DFT results

Zr₃Co₂Cu₃ (#189), uniaxially strained by -1.5% along [0001] by r2SCAN → atomic volume 15.6 A^3/atom
Y₂BiN₂ (#139) by PBEsol → formation enthalpy -0.87 eV per atom
Nb₆InSn (#200) by PBEsol → N(E) within ~0.2 eV of E_F 1.478 states/eV per atom
PbSnS₂ (#38), (001) plane strained biaxially by +0.5% by HSE06 → conduction-band effective mass 0.21 m_e
Pt₄Te (#114) by PET-OMat-S (machine-learned potential) → atomic volume 17.8 A^3/atom
laitakarite (Bi₄Se₃) by r2SCAN+D3(BJ) → unit-cell parameter a 4.268 angstrom, unit-cell edge length c 40.78 angstrom, ρ_calc 8.306 g/cc, mean distance to the closest neighbouring atom 2.946 angstrom, minimum first-shell distance around Bi 2.884 angstrom, longest Bi–X distance (X = first-shell neighbor) 3.084 angstrom; vs experiment: a = 4.27, c = 39.97 Å (laitakarite type)
WRe₂S₄Se₂ (#187) by r2SCAN+D3(BJ) → formation enthalpy -0.46 eV per atom
Cr₂Rh₃ (#139) by PET-OMat-S (machine-learned potential) → formation enthalpy 0.09 eV per atom
Zn₆SnSiNF (#216) by LDA (remark: doubtful: it includes the strain energy of another functional's geometry) → formation enthalpy 0.13 eV per atom
C2H6Zn (P21/c), at 2 GPa by HSE06+D3 → softest optical mode frequency at q = 0 (negative if unstable) 63.81 cm^-1
rocksalt SnS (#225) by r2SCAN → atomic volume 24.5 A^3/atom; vs experiment: volume 24.39 Å³/atom (diffraction)
enargite-type Cu₃PSe₄ by OFR2 → formation enthalpy -0.17 eV per atom
Ag₅Ga₂ (#2) by PBEsol → N(E) within ~0.2 eV of E_F 0.269 states/eV per atom
CsCaI₃ (#63) by MACE-MPA-0 (machine-learned potential) → Voigt–Reuss–Hill shear modulus 6.56 GPa, Hill Young's modulus E_H 16.91 GPa, polycrystalline Poisson's ratio ν (Hill average) 0.289, polycrystalline longitudinal sound velocity 2.352 km/s, transverse wave speed c_T in a polycrystalline solid 1.282 km/s, Debye temperature from elastic constants 118.8 K
Pb₃SSe₂ (#164) by rSCAN (remark: doubtful: it includes the strain energy of another functional's geometry) → formation enthalpy -0.67 eV per atom
BaAgNiAl₅ (#15) by PBEsol → N(E) within ~0.4 eV of E_F 0.324 states/eV per atom, relative energy E_rel (reference: Imm2 ordering) -7.707 meV atom⁻¹